Computed values

With rVV10, we obtain for monoclinic Sb$_{2}$Sc$_{2}$Se$_{3}$STe$_{2}$ in #8 an average electron effective mass of 0.60 m₀.

Calculations on cubic Mo$_{6}$RuAl intermetallic in #200 with GGA-PBEsol (remark: doubtful) yield a room-temperature resistivity of 161.2 μΩ·cm.

With r2SCAN meta-GGA, we obtain for monoclinic NiAgCu$_{3}$Al$_{2}$ intermetallic in #8 a density of states N(E) averaged over approximately E$_{F}$ ± 0.4 eV of 0.303 states/eV per atom and a highest Γ-point phonon frequency of the simulation cell of 326.5 cm^-1.

With PET-OMat-S (machine-learned potential), we obtain for NbTi3CN3 in P3m1 a K$_{0}$ of 249 GPa.

Calculations on MgLa2InN in P4/mmm with GGA-PBEsol yield an elastic modulus C$_{33}$ of 93.13 GPa, an elastic modulus C$_{44}$ of 59.09 GPa, a Poisson's ratio (Voigt–Reuss–Hill average) of 0.244, a longitudinal acoustic velocity (polycrystalline average) of 4.630 km/s, a transverse wave speed c$_{T}$ in a polycrystalline solid of 2.694 km/s and a θ$_{D}$ from elastic constants of 312.0 K.

With GGA-PBEsol, we obtain for trigonal InSnSb (indium tin antimonide) in #156 (+1.5% uniaxial strain along [0001], other dimensions held) a softest optical mode frequency at q = 0 (negative if unstable) of 80.60 cm^-1.

Calculations on Be2Cd2SeTe3 in Fmm2 with TASK yield a theoretical smallest direct gap of 2.642 eV.

Calculations on rhombohedral AlIn$_{6}$P$_{6}$Sb in #160 with PBEsol0 yield a theoretical smallest direct gap of 0.874 eV.

With GGA-PBEsol, we obtain for orthorhombic Ru$_{3}$Al$_{2}$Si (ruthenium aluminum silicide) in #65 an average volume per atom of 12.8 A^3/atom.

With MACE-MPA-0+D3(BJ) (machine-learned potential), we obtain for monoclinic Zn$_{2}$Cd$_{3}$Se$_{3}$Te$_{2}$ in #8 a K$_{0}$ of 47 GPa.

Experimentally, unstrained CaSnO3 (Pm-3m) has a volume of 10.97 Å³/atom (diffraction). Calculations on post-perovskite calcium stannate (+1% uniaxial strain along [100]) with r2SCAN+D3(BJ)-ATM yield an average volume per atom of 12.2 A^3/atom.

Calculations on Sc2InN3 in P-3m1 (-0.5% uniaxial strain along [0001]) with GW (G0W0 from r2SCAN) yield a theoretical smallest direct gap of 3.340 eV.

With TASK, we obtain for BaSI in Immm an average electron effective mass of 0.84 m₀.

When Ni0.75Pd0.25 (alloy, Fm-3m) is measured, the saturation moment per atom is 0.59 μB. With r2SCAN+SOC, we obtain for tetragonal Ni$_{3}$Pd intermetallic in #139 a total magnetic moment per atom of 0.66 Bohr magnetons per atom.

With GGA-PBEsol, we obtain for monoclinic strontium disulfide (SrS$_{2}$) in #15 (on the lattice of CaS2) (remark: doubtful) a static ε$_{r}$ of 10.1.

Calculations on rhombohedral Al$_{4}$InP$_{3}$Sb$_{2}$ in #160 with r2SCAN meta-GGA (remark: without LO-TO splitting) yield a maximum zone-center phonon frequency (no LO-TO splitting) of 452 cm^-1.